DFT results

Formula  Symmetry  Theory  Result  experiment
Hf2Nb3  Fmmm  PET-MAD-S 1.6 (machine-learned potential)  volume per atom 19.6 Å³ per atom  -
orthorhombic stannous oxide (SnO)  Pmn2$_1$  r2SCAN+rVV10  volume per atom 19.0 Å³ per atom  SnO (P4/nmm): volume = 18.13 Å³/atom (296 K, diffraction)
monoclinic Bi$_4$I$_3$Br  Cm  PBE+D3(BJ)  volume per atom 38.5 Å³ per atom  -
MgCdSnGeO6  R3  SevenNet-0+D3(BJ) (machine-learned potential)  compression modulus 154 GPa  -